DFT results

crystal  symmetry  case  functional  remark  result  experiment
MnC4N6  Pnnm  -  r2SCAN meta-GGA  -  net moment per magnetic atom from an unconstrained noncollinear calculation 0.00 μ_B  -
CrB-type YCo  Cmcm  (010) surface  r2SCAN meta-GGA  -  electron work function 3.1 eV  -
LaY2GaO6  Pna21  -  r2SCAN meta-GGA  -  volume 15 A^3/atom  -
Au₂Si₃Bi  P6₃/mmc  -  r2SCAN meta-GGA  -  calculated E_gap 0.0 eV  -
Zn₃BN₃  P6₃/m  -  r2SCAN meta-GGA  -  volume 12 A^3/atom  -
K₈MnGa₇O₁₆(OH)₄  P1  -  r2SCAN meta-GGA  -  calculated E_gap 0.7 eV  -
Na4MgTi4Te9  P3m1  double counting: fixed, kelvin: 600  PBEsol+DMFT at 600 K with a fixed double counting, paramagnetic  -  charge gap of the paramagnetic DMFT solution 0.0 eV; DMFT mass renormalization 1.90; Sommerfeld coefficient γ per formula unit from DMFT 107.9 mJ/(mol K²); largest dynamically screened local magnetic moment along a single axis in the paramagnetic phase (DMFT) 0.80 μ_B; largest instantaneous local magnetic moment along one axis from DMFT 1.68 μ_B  -
Zr₅NbC₅  C2/m  -  r2SCAN meta-GGA  -  crystal density 6.65 g cm⁻³; energy relative to the most stable decomposition products 66 meV/atom; E_coh per atom 7.50 eV atom⁻¹; DOS at E_F 0.29 per eV per atom  -
NbCuAu₃As₃  C2/m  -  r2SCAN+rVV10  -  heat of formation -0.2 eV atom⁻¹  -
Ga3SbAs2  Cc  -  r2SCAN+rVV10  -  crystal density 5.46 g cm⁻³; energy relative to the most stable decomposition products 19 meV/atom; E_coh per atom 3.35 eV atom⁻¹  -
Cu₂ZnO₄  P2/c  -  r2SCAN meta-GGA  -  volume 11 A^3/atom  -
AgSi3As5  C2/m  -  r2SCAN+rVV10  -  heat of formation -0.1 eV atom⁻¹  -
SbO(AsO₄)  C2/c  -  r2SCAN meta-GGA  -  volume 13 A^3/atom  SbO(AsO4) (P212121): volume 14.04 Å³/atom (diffraction)
CrZr2AsSe4  C2/m  -  r2SCAN+rVV10  the magnetic order is undecided  net spin moment 0.0 Bohr magnetons per atom  -
Li3GeS2  P2/m  -  r2SCAN meta-GGA  -  volume 18 A^3/atom  -
Bi₂SnTe₅  P4/mmm  -  r2SCAN+rVV10  -  heat of formation -0.1 eV atom⁻¹  -
AuGaSiO₅  C2/m  -  r2SCAN meta-GGA  -  volume 13 A^3/atom  -
CoRh3O6  Pna21  -  r2SCAN+U  -  heat of formation -1.0 eV atom⁻¹  -
ZnPtO₂  P4₂/mmc  -  r2SCAN meta-GGA  -  crystal density 9.79 g cm⁻³; energy relative to the most stable decomposition products 98 meV/atom; E_coh per atom 4.19 eV atom⁻¹  -
Ti₂Mn₃CoGa₂  Pn3̄m  -  r2SCAN meta-GGA  -  largest local moment 3.04 μ_B; μ_0M 0.72 T; absolute value of the spin polarization at E_F 18 %; magnetic energy difference ΔE = E_other − E_FM (lowest-energy other order) -16 meV per magnetic atom  -
Hg₃O₂(BF₄)I₂  P2₁/c  -  r2SCAN+rVV10  -  volume 19 A^3/atom  -
Cu₂MoO₆  Pbcn  -  r2SCAN meta-GGA  -  volume 10 A^3/atom  -
Sr₂MnO₃  Pca2₁  -  r2SCANh  -  largest local moment 3.89 μ_B; μ_0M 0.00 T; magnetic energy difference ΔE = E_other − E_FM (lowest-energy other order) -96 meV per magnetic atom  -
Li₃Te₂  C2  -  r2SCAN meta-GGA  -  crystal density 3.75 g cm⁻³; energy relative to the most stable decomposition products 9 meV/atom; E_coh per atom 2.92 eV atom⁻¹  -